Simulation summary

According to GAM, stannite Cu2HgGeS4 (I-42m) has a volume of 21.4 Å³ per atom. As measured, it has a volume of 19.84 Å³/atom (diffraction).
According to DFT (r2SCAN), Pb₅Si₃ (Cm) has a volume of 32.7 Å³ per atom.
According to SCAN, MgSnSe₂ (P3m1) has a volume of 27.9 Å³ per atom.
At the HISS level, HfAu (P4/nmm) shows a volume of 19.3 Å³ per atom.
At the DFT (LDA) level, cubic LaH₂ (+3% biaxial strain in the (110) plane) shows a volume of 14.8 Å³ per atom. Experiment gives unstrained LaH2 (Fm-3m) a volume of 15.00 Å³/atom (diffraction).
At the rVV10 level, fluorite-type SrCl2 (Fm-3m) shows a volume of 28.4 Å³ per atom. In experiments on SrCl2 (Fm-3m), the volume is 28.30 Å³/atom (diffraction).
According to AM05, YRu₂AsSi (I4mm) has a volume of 16.5 Å³ per atom.
At the rev-vdW-DF2 level, MoN (P6₃/mmc) (+1% uniaxial strain along [0001]) shows a volume of 10.0 Å³ per atom. In the lab, unstrained MoN (P63mc) shows a volume of 10.01 Å³/atom (diffraction).
According to DFT (PBEsol), GaNbO₄ (F4̄3m) (-0.75% uniaxial strain along [110]) has a volume of 25.0 Å³ per atom. In the lab, unstrained GaNbO4 (C2) shows a volume of 12.59 Å³/atom (diffraction).
At the HISS level, Ni₃In₂Sn (P6/mmm) shows a volume of 16.7 Å³ per atom.
At the GFN1-xTB (tight binding) level, ordered PbS₀.₂₅Se₀.₅Te₀.₂₅ (P2/m) (-1.6% biaxial strain in the (001) plane) shows a volume of 26.1 Å³ per atom.
At the DFT (r2SCAN) level, ZrVW₂ (P4/mmm) shows a volume of 16.6 Å³ per atom.
According to r²SCAN+D3(BJ), SiS₂ (P2₁/c) has a volume of 22.8 Å³ per atom. In the lab, SiS2 (I-42d) shows a volume of 21.34 Å³/atom (diffraction).
At the PET-OMAD-S+D3(BJ) (machine-learned potential) level, BeZnO₂ (I4̄2d) shows a volume of 8.8 Å³ per atom.
At the HISS level, PbSi₂CGe₂ (P3m1) shows a volume of 19.8 Å³ per atom.
According to PET-OMat-S+D3(BJ) (machine-learned potential), ordered In₀.₄Ga₀.₆N (I4̄m2) has a volume of 13.1 Å³ per atom.
At the hybrid DFT (HSE06) level, ordered In₀.₂₅Ga₀.₂₅Al₀.₅P₀.₅Sb₀.₅ (P2) (+2.4% biaxial strain in the (001) plane) shows a volume of 26.4 Å³ per atom.
At the mBEEF level, Ta₃Ga (Pm3̄n) shows a volume of 16.7 Å³ per atom.
According to DFT (PBEsol), Al4SiC4 (P63mc) (+2.25% uniaxial strain along [11-20]) has a volume of 11.4 Å³ per atom. Experimentally, unstrained Al4SiC4 (P63mc) has a volume of 11.20 Å³/atom (298 K, diffraction).
According to AM05, ordered WTaSi₃.₅Ge₀.₅ (I4mm) has a volume of 13.9 Å³ per atom.
At the DFT (PBEsol) level, ordered Mg₀.₂₅Cd₀.₂₅Zn₀.₅S (Amm2) shows a volume of 21.3 Å³ per atom.
At the DFT (r2SCAN) level, PdNi₂AgSn₂ (Cmmm) shows a volume of 17.8 Å³ per atom.
At the SCAN level, ZrSn₂ (Fddd) shows a volume of 22.5 Å³ per atom.
At the PET-OMAD-S (machine-learned potential) level, NiCu₂Zn (P4/mmm) shows a volume of 11.4 Å³ per atom. When NiCu2Zn (P4/mmm) is measured, the volume is 12.01 Å³/atom (diffraction).